Calculated properties

DFT (PBEsol) predicts that ordered Ge0.125Si0.875 (Cm) (-1.6% (001) biaxial strain) has an E(ε) − E(0) of 6.168 meV atom⁻¹ and a ⟨σ_∥⟩ (tension positive) of -3.058 GPa. hybrid DFT (HSE06) gives Te4VW (R3m) (with the lattice vectors of WMoTe4) a largest single-site spin moment (m_max) of 1.463 μ_B. DFT (PBEsol) gives copper(I) chromite (CuCrO2) (Cmcm) (+3% [100] uniaxial strain) a V/N of 10.6 Å³/atom. In the lab, unstrained CuCrO2 (R-3m) shows a volume of 10.91 Å³/atom (diffraction). r2SCAN+SOC predicts that AlBa3In3Pt3Zn2 (Cm) has a V/N of 26.6 Å³/atom. r2SCAN+rVV10 predicts that HfNbPtS6 (P3m1) (on the lattice of HfTiPtS6) has a min. optical phonon freq. at Γ (imag. as negative) of 24.55 1/cm. r2SCAN+D3(BJ) predicts that Br6HfRu (P-31m) has a V/N of 28.9 Å³/atom. r2SCAN-L gives ordered AgSe0.5S0.5 (Cm) a DOS within ~0.4 eV of E_F of 0.409 states/eV per atom and an AgSe–AgS mixing energy (C2/m endmembers as reference) of 1.112 meV atom⁻¹. HSE06+D3 predicts that GeF4 (I-43m) (remark: doubtful: two programs disagree under rVV10) has a V/N of 16.4 Å³/atom. Experiment gives GeF4 (I-43m) a volume of 16.50 Å³/atom (diffraction). optB88-vdW predicts that MoPt2-type Ni2V (-2.4% (001) biaxial strain, out-of-plane dimension fixed) has a DOS within ~0.2 eV of E_F of 0.800 states/eV per atom and an average band velocity magnitude at E_F of 3.715 10⁵ m/s. DFT (r2SCAN) predicts that Sn2CN4 (Aea2) has an electron band mass of 0.54 m₀. evGW0@r2SCAN predicts that AuBO2 (Cc) (with the lattice vectors of AgBO2) has a computed minimum direct energy gap of 2.315 eV. rev-vdW-DF2 gives CdSeSnTe (R-3m) a DOS within ~0.2 eV of E_F of 0.113 states/eV per atom.